Simulation summary

1. RhZr4Te8 in P-3m1: r²SCAN volume 28 Å^3/atom
2. MgAl3 in P63/mmc: r²SCAN volume 17 Å^3/atom
3. Ni2Pb3Bi4 in Pmn21: r²SCAN volume 29 Å^3/atom
4. Co2B in Fddd: r²SCAN volume 9 Å^3/atom [experimental value: Co2B (I4/mcm): volume 8.85 Å³/atom (diffraction)]
5. Ca2Ta8C9 in R-3m: revTPSS volume 12 Å^3/atom
6. MgSi2B12 in Pbcm: r²SCAN volume 9 Å^3/atom [experimental value: MgSi2B12 (Pnma): volume 9.35 Å³/atom (diffraction)]
7. Cd2V2O7 in Fd-3m: r2SCAN+U volume 11 Å^3/atom [experimental value: Cd2V2O7 (P-1): volume 12.79 Å³/atom (296 K, diffraction)]
8. TlIn7P8S32 in I-4: HSE06+D3 volume 23 Å^3/atom
9. Li2H4TeO6 in C2/m: optB88-vdW volume 9 Å^3/atom
10. Ni8Cr2O11 in P-1: r2SCAN+U volume 9 Å^3/atom
11. Al28SiC20 in R-3: r²SCAN volume 12 Å^3/atom
12. K3SiH3S2 in I4cm: HSEsol volume 22 Å^3/atom
13. Cs3Sc8S12 in P2/m: r²SCAN volume 24 Å^3/atom
14. Co3CuGa4 in R3: r2SCAN+rVV10 volume 12 Å^3/atom
15. W2As3S4 in P312: r2SCAN+rVV10 volume 22 Å^3/atom
16. NiAs-type TiSb, treated as non-magnetic: r²SCAN volume 22 Å^3/atom [experimental value: TiSb (P63/mmc): volume 22.91 Å³/atom (diffraction)]
17. Sc7IrMo8O32 in P1: r2SCAN+U volume 12 Å^3/atom
18. MoC in I4/m, treated as non-magnetic: r²SCAN volume 13 Å^3/atom
19. Y3Cu5 in Cmcm: r²SCAN volume 19 Å^3/atom
20. Cu3AsTe4 in I-42m: r2SCAN+rVV10 volume 26 Å^3/atom
21. La3Be2B4 in P-3m1: r2SCAN+rVV10 volume 15 Å^3/atom
22. CuAl3PN5 in P21: r²SCAN volume 10 Å^3/atom
23. La11TcTe11S6I in Cm: r2SCANh volume 33 Å^3/atom
24. Ca2Bi2O7 in Fd-3m: r²SCAN volume 14 Å^3/atom